First-principles data

formula, space group, system, method, remark, result, lab value
triclinic VAgP2S6, P1, -, DFT (HSE06), -, band gap of the HSE06 run from which G0W0 starts 1.72 eV, -
α-germanium telluride, -, -, r2SCANh, -, volume 28.1 Å³/atom, GeTe (Fm-3m): volume 26.81 Å³/atom (diffraction)
tetragonal AgCs5O2Te, P4/mmm, -, r²SCAN, -, volume 39.2 Å³/atom, -
Mn2Co3Si, P63/mmc, -, r²SCAN, -, formation energy -0.27 eV/atom, -
antiperovskite PdCo3N (211), -, -, r²SCAN, -, surface energy 2.05 J/m2, -
monoclinic Sr3Cs2Br8, C2/m, -, r2SCAN+rVV10, -, net magnetic moment 0.00 μB/atom, -
rock salt lanthanum monoxide, Fm-3m, -, r²SCAN, -, shear modulus 66 GPa; Young's modulus 170 GPa, -
tetragonal SnHg2Th (113), P4/mmm, -, r²SCAN, -, surface energy 0.87 J/m2, -
Sr3ZnNb2O9, P-3m1, -, r²SCAN, -, net magnetic moment 0.00 μB/atom, -
cubic CoTcHf2 (110), Fm-3m, -, r²SCAN, -, surface energy 2.48 J/m2, -
ZnMn2Ti3(PO4)6, R3, (2-1-16) surface, r²SCAN, perhaps lowered by a distortion, surface energy 0.76 J/m2, -
orthorhombic Zn4Pd4La3, Immm, -, r²SCAN, -, volume 20.5 Å³/atom, -
tetragonal RhNi2, I4/mmm, -, r²SCAN, -, volume 11.8 Å³/atom, -
orthorhombic CaP2, Pna21, -, HSE06, -, computed least direct gap 1.76 eV, -
Zn3CrN4, Pmn21, -, the RPA on the bulk modulus (on r2SCAN's orbitals), -, bulk modulus by the RPA 155 GPa, -
rhombohedral Al4C3, R-3m, -, HSE06, -, computed band gap 2.15 eV, band gap 2.0 eV (approximate value)
tetragonal InRhAu2 (112), P4/mmm, -, r²SCAN, -, work function 4.87 eV, -
rhombohedral Sc4Sr3O9, R3, -, HSE06, -, computed band gap 5.13 eV, -
rock salt thorium monophosphide, -, -, r²SCAN, -, formation energy -1.74 eV/atom, "formation enthalpy -83.2 kcal/mol (single crystal, 298 K)"
tetragonal Ti5Te4, I4/m, without spin polarization, r2SCAN+rVV10, -, density 6.49 g/cm³; cohesive energy 4.63 eV/atom; states at Fermi level 0.677 per eV per atom, -
monoclinic Nb3InO9, P21, -, r²SCAN, -, volume 12.1 Å³/atom, -
tetragonal Ca8As5Br, I-4, -, r2SCAN+rVV10, -, formation energy -1.52 eV/atom, -
Ba3SrN2F2, R3m, -, r²SCAN, -, formation energy -1.98 eV/atom, -
tetragonal Nb4SrO6, P4/mmm, -, r²SCAN, -, formation energy -2.64 eV/atom, -